Calculated properties

Calculations on Pb2ScPS6 (space group Fm-3m) with PBE yield a density of states within about 0.2 eV of the Fermi level of 0.451 states/eV per atom. With PBE+D3(BJ), we obtain for ordered Hf0.5Zr0.5S2 (space group P-3m1) (+3% (0001) biaxial strain) (remark: doubtful) a mean electronic relative permittivity of 8.830 and a long-wavelength refractive index (mean over directions) of 2.972. Calculations on WNbSi (space group P-62m) with PBE yield a volume of 15.5 Å³/atom. Calculations on ordered HgS0.75Te0.25 (space group Cm) with PET-MAD-S 1.6 (machine-learned potential) (remark: without LO-TO splitting) yield a highest zone-center phonon of 263 cm-1. With PBE, we obtain for TiMoB2 (space group I41md) (lattice parameters set to MoMnB2 values) a density of states within about 0.2 eV of the Fermi level of 0.211 states/eV per atom. With PBEsol, we obtain for ordered ZrSi0.5Ge0.5 (space group C2/m) a formation energy of -0.67 eV/atom. With PBE, we obtain for CuAu-ordered GaP0.5As0.5 a lowest optical phonon at the zone centre (negative if imaginary) of 85.33 cm⁻¹. Calculations on BaSnS3 (space group P63/mmc) with revPBE yield a lowest optical phonon at the zone centre (negative if imaginary) of -62.74 cm⁻¹. Calculations on ordered Al1.75In0.25NP (space group Cm) with LDA yield a volume of 15.0 Å³/atom. With BLYP, we obtain for shandite In2Co3S2 a density of states within about 0.2 eV of the Fermi level of 0.888 states/eV per atom. With revTPSS, we obtain for W2NbC2N (space group P3m1) (+3% (0001) biaxial strain) a density of states within about 0.2 eV of the Fermi level of 0.243 states/eV per atom. Calculations on calcium selenogallate (space group I-4) with HSE06@PBE yield a calculated band gap of 3.16 eV. With PBEsol, we obtain for InAlPSb (space group R3m) (+2.4% biaxial strain in the (0001) plane) a strain normal to the (0001) plane of -1.337 %. Calculations on MnScBC (space group P4mm) with PBEsol yield a magnetic moment of 0.31 μB/atom. With LDA (VWN), we obtain for BiAuO2 (space group P4mm) a density of states at the Fermi level of 0.288 states/eV per atom and a mean Fermi velocity of 6.109 10⁵ m/s. Calculations on indium(II) telluride (space group P63/mmc) with PBE+D3(BJ) yield a shear modulus (Hill average) of 12.77 GPa, a Young's modulus (Hill average) of 32.30 GPa, an elastic constant C11 of 49.99 GPa, an elastic constant C12 of 16.32 GPa and an elastic constant C13 of 10.65 GPa. Calculations on copper monoxide (space group P63mc) with r2SCAN yield a density of states within about 0.2 eV of the Fermi level of 1.087 states/eV per atom and a mean Fermi velocity of 2.367 10⁵ m/s. Calculations on AlInZn2O5 (space group P63/mmc) (-1% (0001) biaxial strain) with PBEsol yield a volume of 11.2 Å³/atom. Calculations on Zn7S4Se3 (space group R3m) with r2SCAN yield a formation energy of -0.91 eV/atom. With PBE, we obtain for La4PdNiO8 (space group C2/m) (at 4.5 GPa) (remark: not the ground state) a lattice constant a of 13.29 Å, a lattice constant b of 3.892 Å, a lattice constant c of 7.886 Å, a density of 7.082 g/cm³, a mean distance to the nearest neighbour of 2.117 Å and a shortest distance from Ni to its first shell of neighbours of 1.927 Å. With PBE, we obtain for RbFeTe2 (space group C2/c) (-1.5% biaxial strain in the (100) plane) a largest spin moment on one atom of 2.901 μB, an energy relative to the unstrained cell of 1.231 meV/atom and a mean in-plane stress, positive in tension of -0.350 GPa. With PBEsol, we obtain for ScTiInC (space group P-6m2) (+3.6% shear strain between [0001] and [11-20]) a density of states within about 0.2 eV of the Fermi level of 0.619 states/eV per atom, an energy relative to the unstrained cell of 3.797 meV/atom and a shear stress of 1.999 GPa. With MACE-MPA-0 (machine-learned potential), we obtain for half-Heusler NiTiSb a volume of 17.2 Å³/atom. Experimentally, it has a volume of 16.87 Å³/atom (diffraction). With PBE0@PBE, we obtain for Al3P2As (space group P3m1) (-0.75% axial strain in the [1-100] direction) a calculated smallest direct gap of 3.235 eV. With PBE+D3(BJ), we obtain for VSTe (space group R3m) (at 2 GPa) a volume of 19.0 Å³/atom. Calculations on Ge11Si (space group P3m1) with LDA yield a formation energy of 0.01 eV/atom. With PBE, we obtain for Pt3W (space group I4/mmm) (remark: without LO-TO splitting) a highest zone-center phonon of 175 cm-1. Calculations on NbWS4 (space group P-6m2) (at p = 1.5 GPa) with optB88-vdW yield a volume of 18.6 Å³/atom. With LDA, we obtain for CoF2 (space group P42/mnm) (-1.6% biaxial strain in the (001) plane) a largest spin moment on one atom of 2.639 μB. When unstrained CoF2 (rutile, P42/mnm) is measured, the ordered moment is 2.57 μB (powder, for Co, neutron diffraction). Calculations on CrNb2CN2 (space group Immm) (+3.6% biaxial strain in the (001) plane) with PBEsol yield a longest distance from N to its first shell of neighbours of 2.270 Å and a strain normal to the (001) plane of -2.616 %. With PET-OMAD-S (machine-learned potential), we obtain for NbVCSi (space group R3m) a lowest optical phonon at the zone centre (negative if imaginary) of 143.3 cm⁻¹. With PBE, we obtain for MnSe2 (space group Fd-3m) (on the lattice of MnS2) a magnetic moment of 0.89 μB/atom. Measurements on MnSe2 (P-3m1) find a saturation moment per atom of 1.3 μB (monolayer, film, approximate, MBE-grown on GaSe-seeded GaAs).